compound, symmetry, system, method, result, experiment
orthorhombic TaNb5InSb, Pmm2, spin-orbit: if heavy, "Eliashberg theory (on r2SCAN's linear response, with PBEsol's spin-orbit correction)", "isotropic Eliashberg Tc 14.6 K; anisotropic Eliashberg Tc with the r2SCAN functional (incl. SOC correction, if any) 15.1 K; λe-ph 1.36; logarithmic moment ω_log of the Eliashberg spectral function at the r2SCAN level, after any spin-orbit correction 12.7 meV; Sommerfeld coefficient γ (r2SCAN, SOC-corrected where applicable) 51.12 mJ/(mol K²); r2SCAN London penetration depth λL in the clean limit, including any SOC correction 93 nm", -
cubic MgAl2, Fd-3m, -, isotropic Eliashberg theory in r2SCAN, isotropic Eliashberg Tc 0.6 K, -
cubic NiGaGe, F-43m, spin-orbit: if heavy, isotropic Eliashberg theory in r2SCAN, isotropic Eliashberg Tc 0.7 K, -
tetragonal Ti4TaN5, I4/m, spin-orbit: if heavy, "Eliashberg theory (on r2SCAN's linear response, with PBEsol's spin-orbit correction)", "isotropic Eliashberg Tc 15.5 K; anisotropic Eliashberg Tc with the r2SCAN functional (incl. SOC correction, if any) 15.4 K; λe-ph 0.92; logarithmic moment ω_log of the Eliashberg spectral function at the r2SCAN level, after any spin-orbit correction 27.2 meV; Sommerfeld coefficient γ (r2SCAN, SOC-corrected where applicable) 18.13 mJ/(mol K²); r2SCAN London penetration depth λL in the clean limit, including any SOC correction 38 nm", -
CoNi3P8, R-3, -, isotropic Eliashberg theory in PBEsol, isotropic Eliashberg Tc 1.0 K, -
CrSi2-type NbGe2, -, spin-orbit: if heavy, isotropic Eliashberg theory in r2SCAN, isotropic Eliashberg Tc 7.1 K, "superconducting temperature = 2 K (roughly, by heat capacity, on a single crystal)"
orthorhombic Ca4ZnSi7, Fmm2, -, isotropic Eliashberg theory in r2SCAN, isotropic Eliashberg Tc 8.6 K, -
hexagonal BaAlGe, P63/mmc, -, isotropic Eliashberg theory in PBEsol, isotropic Eliashberg Tc 6.3 K, "BaAlGe (P-6m2): superconducting temperature = 6.3 K (by magnetic susceptibility, on a pressed powder)"
orthorhombic PaGe2, Cmmm, spin-orbit: if heavy, "Eliashberg theory (on r2SCAN's linear response, with PBEsol's spin-orbit correction)", "isotropic Eliashberg Tc 1.3 K; anisotropic Eliashberg Tc with the r2SCAN functional (incl. SOC correction, if any) 2.8 K; λe-ph 0.52; logarithmic moment ω_log of the Eliashberg spectral function at the r2SCAN level, after any spin-orbit correction 13.8 meV; Sommerfeld coefficient γ (r2SCAN, SOC-corrected where applicable) 12.11 mJ/(mol K²); r2SCAN London penetration depth λL in the clean limit, including any SOC correction 86 nm", -
orthorhombic Cu3TeS2, Imm2, spin-orbit: if heavy, "Eliashberg theory (on r2SCAN's linear response, with PBEsol's spin-orbit correction)", "isotropic Eliashberg Tc 2.3 K; anisotropic Eliashberg Tc with the r2SCAN functional (incl. SOC correction, if any) 2.4 K; λe-ph 0.67; logarithmic moment ω_log of the Eliashberg spectral function at the r2SCAN level, after any spin-orbit correction 10.0 meV; Sommerfeld coefficient γ (r2SCAN, SOC-corrected where applicable) 18.90 mJ/(mol K²); r2SCAN London penetration depth λL in the clean limit, including any SOC correction 57 nm", -
orthorhombic NaC6, Pmmm, spin-orbit: if heavy, isotropic Eliashberg theory in r2SCAN, isotropic Eliashberg Tc 35.6 K, -
Sc4TiTaMo4C10, R-3m, -, isotropic Eliashberg theory in r2SCAN, isotropic Eliashberg Tc 31.0 K, -